Calculated properties

compound, space group, system, functional, remark, result, lab value
CsAuZn, P4/nmm, -, r2SCAN, -, E_f -0.2 eV/atom, -
BaAg2CuTe3, P21/m, -, r2SCAN, -, E_f -0.6 eV/atom, -
ZrTiGe2, Cmcm, -, "a learned potential, quasi-harmonic to first order, on a structure that the potential relaxed and DFT didn't", -, MLIP-predicted c-axis CTE at room temperature 12.1 ×10⁻⁶ K⁻¹, -
BaSn4Te3S2, R-3m, -, r2SCAN, -, magnetization M 0.0 μB per atom, -
HgC4F6, P-1, -, r2SCAN+D4, -, volume 14 Å³ per atom, "volume 13.73 Å³/atom (110 K, diffraction)"
B4 MgSe, -, -, r2SCAN+rVV10, -, "max. k_t² 4.5 %; largest d_33 over all crystal orientations 11.1 pC/N; maximum longitudinal piezoelectric constant e_33 0.48 C m⁻²; highest e31,f of a substrate-clamped film 0.43 C m⁻²; maximum longitudinal piezoelectric voltage coefficient 159.4 mV m/N; (e31,f²/ε)_max 2.9 GPa", -
Ba3YbB8S16, P422, "U: 5, valence: 2", "r2SCAN+U, with Yb²⁺ and U = 5 eV", -, position of the highest occupied 4f level (r2SCAN+U) 0.6 eV, -
Sn2SiS4, C2/c, -, r2SCAN+rVV10, -, volumetric mass density 3.59 g/cm^3; energy relative to competing phases 52 meV/atom; cohesive energy 4.01 eV/atom, "Sn2SiS4 (monoclinic, P21/c): density 3.869 g/cm³ (X-ray density)"
PaNS, P4/nmm, -, r2SCAN+D4, -, volume 16 Å³ per atom, -
Si2BAs, I-42d, -, r2SCAN, -, volumetric mass density 3.63 g/cm^3, -
BaAg2SnS4, I222, -, HSE06 with spin-orbit coupling, -, valley splitting energy at the top of the valence band with the HSE06 hybrid functional 0.000 meV, -
CuSi3P4, I-42m, -, r2SCAN, -, magnetization M 0.0 μB per atom, -
Ir4GeP, P4/mmm, -, "r2SCAN, for the best-conducting or the mean polarisation", -, lowest plasmon energy (best-conducting or mean polarization) 22.44 eV, -
Mg3Hg2In, Pmma, "wavelength: 250, thickness: 10", "PBEsol, from the optical spectrum", -, ħω_p (Drude) 7.90 eV, -
grumiplucite (Bi2HgS4), C2/m, -, r2SCAN, -, magnetization M 0.0 μB per atom, -
Rb2SrSb2O7, I4/mmm, -, r2SCAN, without LO-TO splitting, highest-frequency Γ mode without LO–TO splitting 741 cm-1, -
ThGa2, P6/mmm, -, r2SCAN, -, magnetization M 0.0 μB per atom, -
LaNiSi3, I4mm, -, r2SCAN, -, volume 17 Å³ per atom, -
NaPb7S8, P4/mmm, -, r2SCAN, -, volumetric mass density 6.98 g/cm^3; energy relative to competing phases 9 meV/atom; cohesive energy 3.48 eV/atom; DOS at E_F 0.33 per eV per atom, -
Mg2CdAs2, P3m1, -, r2SCAN+rVV10, -, "theoretical smallest direct band-gap energy E_g,dir 0.91 eV", -
Cs2PdP2, Cmcm, -, r2SCAN+rVV10, -, maximum local magnetic moment 0.13 μ_B; saturation magnetization 0.00 T; absolute DOS spin polarization at E_F 0.0 %; energetic preference for ferromagnetism over the lowest-lying alternative ordering -10.8 meV per magnetic atom, -
AgPbOBr, P4/nmm, -, DD-r2SCANH with spin-orbit coupling, -, DD-r2SCANH minimum direct gap minus fundamental gap 0.37 eV, -
MoPd4Pt4, I4/mmm, -, r2SCAN, -, volume 15 Å³ per atom, -
CsIn2As2, I4/mmm, -, PBE, -, E_f -0.3 eV/atom, -